Simulation summary

- Sc2GaAlO6 in R3: SevenNet-l3i5 (machine-learned potential) bulk modulus K 188 GPa
- orthorhombic ordered Ta<sub>0.5</sub>Nb<sub>0.5</sub>C in #25: PET-OMat-S (machine-learned potential) bulk modulus K 270 GPa
- cubic Co in #225: PBEsol bulk modulus K 242 GPa; vs measured: bulk modulus = 182 GPa (300 K)
- orthorhombic Ge6 Nb1 Si4 Sn1 in C222: SevenNet-l3i5 (machine-learned potential) bulk modulus K 66 GPa
- rhombohedral ordered Mg<sub>0.5</sub>Cd<sub>0.5</sub>S in #160: PBE bulk modulus K 55 GPa
- V2Nb3Ta2C7 in R3m: PET-OMat-S (machine-learned potential) bulk modulus K 289 GPa
- cubic Mn-Pd compound MnPd<sub>3</sub> in #221, with the lattice vectors of MnNi<sub>3</sub>: PBE bulk modulus K 553 GPa
- monoclinic InGa<sub>3</sub>N<sub>3</sub>As in #8: PET-OMat-S (machine-learned potential) bulk modulus K 106 GPa
- monoclinic TiPtS<sub>4</sub> (titanium platinum sulfide) in #10: MACE-MPA-0+D3(BJ) (machine-learned potential) bulk modulus K 40 GPa
- Ag: PET-OMAD-S (machine-learned potential) bulk modulus K 112 GPa; vs measured: bulk modulus = 101 GPa
- ErNbC2 in R-3m: PET-OMat-S (machine-learned potential) bulk modulus K 202 GPa
- rhombohedral ScGa<sub>2</sub>AlS<sub>6</sub> (scandium gallium aluminum sulfide) in #146: PET-MAD-S 1.6 (machine-learned potential) bulk modulus K 93 GPa
- monoclinic W<sub>4</sub>SSe<sub>6</sub>Te in #8: PET-OMat-S+D3(BJ) (machine-learned potential) bulk modulus K 55 GPa
- MnFePdNi5 in P4/mmm: PET-OMat-S (machine-learned potential) bulk modulus K 134 GPa
- tetragonal Fe<sub>6</sub>SnGeC<sub>2</sub> in #123: PET-OMat-S (machine-learned potential) bulk modulus K 201 GPa
- rock-salt YP in Fm-3m: MACE-MPA-0 (machine-learned potential) bulk modulus K 93 GPa
- cubic ordered Zn<sub>0.25</sub>Cd<sub>0.75</sub>Te in #215: Stillinger-Weber (force field) bulk modulus K 45 GPa
- tetragonal Ru-Rh-Ni-Al compound RuRhNiAl<sub>3</sub> in #99: MACE-MPA-0 (machine-learned potential) bulk modulus K 184 GPa
- zinc-blende LiBr: r²SCAN bulk modulus K 21 GPa; vs measured: LiBr (rock salt, Fm-3m): bulk modulus = 23.83 GPa (300 K, isothermal, from single-crystal elastic constants, ultrasonic pulse)
- trigonal Ga<sub>2</sub>AlP<sub>2</sub>Sb in #156, with the lattice vectors of Ga<sub>2</sub>AlAs<sub>2</sub>Sb: r²SCAN bulk modulus K 52 GPa
- cubic Sr-Sn compound SrSn<sub>2</sub> in #212: PET-MAD-S 1.6 (machine-learned potential) bulk modulus K 38 GPa
- Hf2WRuN4 in Pmmm: PET-OMat-S (machine-learned potential) bulk modulus K 263 GPa
- chalcopyrite CdSnP<sub>2</sub>: PBEsol bulk modulus K 65 GPa
- tetragonal BaCr<sub>2</sub>Sb<sub>2</sub>S in #123: PET-OMat-S (machine-learned potential) bulk modulus K 58 GPa